Computed values

hexagonal BN (P-6m2, No. 187), B-site Al (site 1 of 2), 1-in-18 replacement; rev-vdW-DF2; calculated maximum gap around the Fermi energy 3.535 eV; calculated occupied-unoccupied gap 3.535 eV; vs expt.: undoped BN (P-6m2): optical gap = 6.04 eV (deep-UV cryogenic micro-photoluminescence of the exciton)
Mg5ZnO6 (Cm), neutral O vacancy (site 5 of 6), 36-atom cell, from the pure elements; SevenNet-0 (machine-learned potential); defect formation enthalpy ΔHf 5.97 eV
monoclinic AsSSe2Tl3 (Cm, No. 8), (010) face, film thickness 9.6 Å; r2SCAN; E_vac − E_CBM 3.23 eV
orthorhombic MoO4Si (Cmmm, No. 65); PBEsol; bulk modulus B0 294 GPa
erlichmanite (OsS2); r2SCAN; a-axis lattice constant 5.639 angstrom; vs expt.: a = 5.61 Å (pyrite)
orthorhombic I11SeTl12 (Imm2, No. 44); r2SCAN+rVV10; a-axis lattice constant 10.38 angstrom; cell parameter along the b axis 13.34 angstrom; lattice constant c 12.89 angstrom
monoclinic GeSiSn (C2/m, No. 12), (001) face, H-passivated thin film, t = 10.6 Å; HSE06; E_vac − E_CBM 3.50 eV
trigonal GaIn3SSe3 (P3m1, No. 156), Ga-site Si, 1-in-4 replacement; PET-OMat-S+D3(BJ) (machine-learned potential); ΔE_sub 1.28 eV
L12 MnPt3 (Pm-3m), (111) surface, 11.2 Å film; PBEsol; vacuum work function 5.33 eV
RuSi2 (Fm-3m); LDA; a-axis lattice constant 5.595 angstrom; calculated density 5.963 g cm⁻³; mean distance to the closest neighbouring atom 2.423 angstrom; Ru–neighbour distance averaged over the 8 closest atoms 2.423 angstrom
InAl2As3 (I-4m2); GFN1-xTB (tight binding) (remark: doubtful: it relaxed to a cell whose proportions differ from the given one's by over 8%); volume per atom 23.0 A^3/atom
rock-salt RbBr (Fm-3m), neutral Li interstitial, 32-atom cell; r2SCANh (remark: doubtful); cell spin magnetic moment 0.993 μ_B
Mg4AsBr3Cl2 (P31m), Te substituting for Br, 1 in 9; r2SCAN; cell spin magnetic moment 0.998 μ_B; largest single-site spin moment (m_max) 0.480 μ_B
monoclinic intermetallic Fe2Ni (C2/m, No. 12), (100) face, film thickness 18.4 Å; r2SCAN; DOS within ~0.2 eV of EF 0.681 states/eV per atom; spin polarisation near the Fermi level -60.55 %; largest single-site spin moment (m_max) 3.040 μ_B
orthorhombic-I HfO2 (Pbca, No. 61); PBEsol; volume per atom 11.3 A^3/atom; vs expt.: volume = 11.04 Å³/atom (diffraction)
tetragonal strontium iron arsenide (SrFe2As2) (I4/mmm, No. 139), (101) face, film thickness 3.8 Å; r2SCAN (remark: doubtful: it includes the strain energy of another functional's geometry); surface energy 0.74 J m-2
rhombohedral BiSSbTe2 (R3m, No. 160), 2D form, thickness 1 layer; LDA (VWN); calculated lowest direct bandgap 1.171 eV
γ-AlTi (P4/mmm, No. 123), Al-site In, 1-in-16 replacement; r2SCAN; DOS within ~0.4 eV of EF 0.779 states/eV per atom
orthorhombic magnesium zinc oxide (MgZnO2) (Cmmm, No. 65), (100) face, film thickness 15.7 Å; r2SCAN; vacuum work function 6.02 eV
In4Ga2As2PSb3 (C2); PET-MAD-S 1.6 (machine-learned potential); longitudinal wave speed cL in a polycrystal 4.003 km/s; isotropic aggregate VS 2.228 km/s; elastic-constant Debye temperature TD 240.7 K
CuCrS2 (R3m); WC; magnetic moment per atom 0.75 μB per atom
tetragonal GeIrRuSi (P4mm, No. 99), (110) face, film thickness 10.3 Å; r2SCAN; vacuum work function 4.88 eV
triclinic Se7TaTeV (P1, No. 1); PBEsol; calculated energy gap 0.00 eV
trigonal CMo2N2Nb (P3m1, No. 156), (11-20) face, film thickness 8.8 Å; PET-OMAD-S (machine-learned potential); surface energy 2.72 J m-2
rhombohedral gallium germanide (Ga3Ge2) (R-3m, No. 166), (10-11) face, film thickness 7.9 Å; PBE; mean distance to the closest neighbouring atom 2.744 angstrom; distance between the top and bottom atomic planes of the slab 6.738 angstrom; shortest interatomic contact 2.701 angstrom
orthorhombic BrNiS (Pmmn, No. 59), 2D form, thickness 1 layer; optB88-vdW; DOS within ~0.2 eV of EF 0.678 states/eV per atom
AlGaSSe, 2D form; PBE (remark: doubtful: it includes the strain energy of another functional's geometry); enthalpy of mixing from the two-dimensional end members Ga2SeS and Al2SeS of the same structure type -28.93 meV per atom
trigonal zirconium tantalum carbide (Zr2TaC3) (P-3m1, No. 164); r2SCAN; a-axis lattice constant 3.265 angstrom; lattice constant c 8.032 angstrom; calculated density 8.946 g cm⁻³; mean distance to the closest neighbouring atom 2.292 angstrom; shortest interatomic contact 2.258 angstrom
rhombohedral scandium indium aluminum oxide (ScIn2AlO6) (R3, No. 146); PBE (remark: doubtful: it includes the strain energy of another functional's geometry); E_form -2.32 eV atom⁻¹
LiGaS2 (Pna21); PBE0@PBE; calculated lowest direct bandgap 4.826 eV; vs expt.: band gap = 4.15 eV
Cd3HgS3Se (P3m1), neutral Hg vacancy, 32-atom cell; PBEsol; calculated maximum gap around the Fermi energy 0.630 eV; calculated occupied-unoccupied gap 0.000 eV
MoTi (Pm-3m); PET-OMat-S (machine-learned potential); volume per atom 15.8 A^3/atom